DFT results

## K₂AgP (space group Cmcm)
PBEsol results
a-axis length: 9.770 angstrom
unit cell dimension b: 7.620 angstrom
length of lattice vector c: 5.885 angstrom
calculated density: 3.290 g/cm3
⟨dNN⟩: 2.873 angstrom
experiment: a = 9.813, b = 7.694, c = 5.964 Å (diffraction, on the paper's own axes)

## TaW₂N₃ (space group P6̄2m)
PBEsol results
a-axis length: 4.977 angstrom
length of lattice vector c: 2.863 angstrom
calculated density: 15.97 g/cm3
⟨dNN⟩: 2.190 angstrom